[DFT (LDA)] rutile-structured TiO₂, C2/m film in (110) orientation, epitaxial strain η = -3%, ideal rutile axes labeled so that a ≤ b (remark: not checked against measurements; functionals give different space groups): lattice parameter along the a axis = 4.481 Å, lattice constant b = 4.574 Å, c = 2.832 Å, volume per f.u. = 28.98 Å³, largest deviation of α, β or γ from 90° = 2.8 °
[DFT-PBEsol] zinc blende AlN with Gd on 25% of the cation sites, stress-free, one quasi-random Al36Gd12N48 cell (remark: not checked against measurements): cell parameter a = 4.599 Å
[DFT-PBEsol] B19 MoPt: unit-cell edge length a = 4.454 Å, lattice constant b = 2.7192 Å, c = 4.9136 Å [experiment: a = 4.475, b = 2.729, c = 4.914 Å (on the paper's own axes)]
[DFT (r2SCAN)] AlN with the flat-layer hexagonal structure, held unbuckled, pinned to the wurtzite polymorph's (0001) surface mesh, biaxial in-plane strain of +1% (remark: not checked against measurements): cell parameter a = 3.138 Å, lattice parameter c = 4.352 Å
[r2SCAN+rVV10] polar Pca2₁ phase of Hf₀.₅Zr₀.₅O₂ with 6.25 cat.% Ba and compensating vacancies on 3.12% of O sites, (001) layer biaxially strained by +2%, one Hf₁₅Zr₁₅Ba₂O₆₂ quasirandom cell, no configurational averaging (remark: not checked against measurements): cell parameter a = 5.403 Å, b = 5.136 Å, lattice parameter c = 5.065 Å
[r2SCAN+rVV10] rutile-phase TiO₂ containing 1 Zn and 1 W in place of Ti atoms per 8 formula units, lowest-energy arrangement identified, zero stress, space group Cm (No. 8), axes of the ideal rutile cell with a ≤ b (remark: not checked against measurements; functionals give different space groups): lattice parameter along the a axis = 4.614 Å, lattice constant b = 4.614 Å, c = 2.977 Å, volume per f.u. = 31.68 Å³, largest deviation of α, β or γ from 90° = 0.8 °
[DFT-PBEsol] wurtzite-structure GaN with 8.33% of its cation sites occupied by Y, (0001) layer biaxially strained by +3%, one Ga₄₄Y₄N₄₈ quasirandom cell, no configurational averaging (remark: not checked against measurements): cell parameter a = 3.333 Å, lattice parameter c = 5.118 Å
[RPBE] GaAs (space group F4̄3m), held under 4 GPa hydrostatic compression: unit-cell edge length a = 5.686 Å [experiment: GaAs (F-43m) at ambient pressure: a = 5.653 Å (300 K)]
[hybrid DFT (HSE06)] AlN (wurtzite), In content 16.7% and Gd content 16.7% of cation sites, unstressed, disorder represented by a single Al₃₂In₈Gd₈N₄₈ quasirandom cell (remark: not checked against measurements): cell parameter a = 3.298 Å, lattice parameter c = 5.229 Å
[r2SCAN+rVV10] polar Pca2₁ phase of HfO₂ with 9.38 cat.% Pb and compensating vacancies on 4.69% of O sites, unstressed, disorder represented by a single Hf₂₉Pb₃O₆₁ quasirandom cell (remark: not checked against measurements): cell parameter a = 5.282 Å, b = 5.009 Å, lattice parameter c = 5.107 Å
[DFT (LDA)] perovskite BaTiO₃ with 2 Ga substituting for Ti and 1 O vacancy per 8 formula units, stress-free P4mm structure, most stable ordering found, pseudocubic frame with a ≤ b ≤ c (remark: not checked against measurements): lattice parameter along the a axis = 3.911 Å, lattice constant b = 3.911 Å, c = 4.011 Å, volume per f.u. = 61.36 Å³, average bond angle at anions shared by neighboring octahedra = 174.1 °
[DFT (r2SCAN)] random wurtzite Zn0.917Mg0.083O alloy: cell length a = 3.237 Å, lattice constant c = 5.206 Å, mean Mg-O bond distance = 1.964 Å, mean O-Zn bond distance = 1.973 Å
[DFT-PBEsol] HfO₂:(Y,Nb) in the polar Pca2₁ phase, on 6.25% and 6.25% of cation sites respectively, (001) layer biaxially strained by 0%, one Hf₂₈Y₂Nb₂O₆₄ quasirandom cell, no configurational averaging (remark: not checked against measurements): cell parameter a = 5.236 Å, b = 5.029 Å, lattice parameter c = 5.054 Å
[DFT-PBEsol] ZnO (wurtzite), Li content 4.17% and Y content 4.17% of cation sites, unstressed, disorder represented by a single Zn₄₄Li₂Y₂O₄₈ quasirandom cell (remark: not checked against measurements): cell parameter a = 3.251 Å, lattice parameter c = 5.204 Å
[DFT-PBEsol] Sr₃Ti₂O₇ in the Ruddlesden-Popper structure, fully relaxed, space group I4/mmm, axes of the ideal Ruddlesden-Popper cell with a ≤ b: lattice parameter along the a axis = 3.886 Å, lattice constant b = 3.886 Å, c = 20.222 Å, volume per f.u. = 152.72 Å³
[r2SCAN+rVV10] perovskite SrTiO3 with 6 Hf for Ti in 8 formula units, one quasi-random cell, stress-free, space group P21, pseudocubic axes a ≤ b ≤ c (remark: not checked against measurements): lattice parameter along the a axis = 4.032 Å, lattice constant b = 4.035 Å, c = 4.039 Å, volume per f.u. = 65.71 Å³, average bond angle at anions shared by neighboring octahedra = 160.8 °